NaSb5O8 (P-1): calculated and measured properties

Density: calculated: DFT-r2SCAN 5.21 g/cm³; DFT-HSE06 5.01 g/cm³ | expt.: 5.36 g/cm³
Volume: calculated: DFT-HSE06 17.98 Å³/atom; DFT-r2SCAN 17.31 Å³/atom | expt.: 16.66 Å³/atom (diffraction)